Simulation summary

crystal & symmetry & system & expt. & method & result \\
\hline
cubic perovskite BaSnO$_3$ & - & (111)-plane biaxial strain: -1.5% & - & PET-MAD-S 1.6 (machine-learned potential) & E(ε) − E(0) 6.663 meV atom⁻¹; average of the two in-plane principal stresses (tension taken as positive) -5.133 GPa \\
BaPbRu$_2$O$_6$ & I$\bar{4}$2m & - & - & GGA-PBE & ρ$_{calc}$ 8.209 g/cm³; mean nearest-neighbour distance 2.152 Å; unit cell dimension a 5.663 Å; lattice parameter c 8.108 Å; average Ba-site bond length (12 nearest neighbors) 2.851 Å \\
CdZnSe2 & R3m & +2% biaxial strain in the (0001) plane & unstrained CdZnSe2 (alloy, F-43m): band gap = 2.1 eV (experimental value quoted from Adachi's 2009 compilation) & HSE06@PBE & calculated E$_g$ 1.7 eV \\
CSi$_5$ & P3m1 & - & - & PET-OMAD-S (machine-learned potential) & elastic stiffness coefficient c$_{44}$ 52.28 GPa \\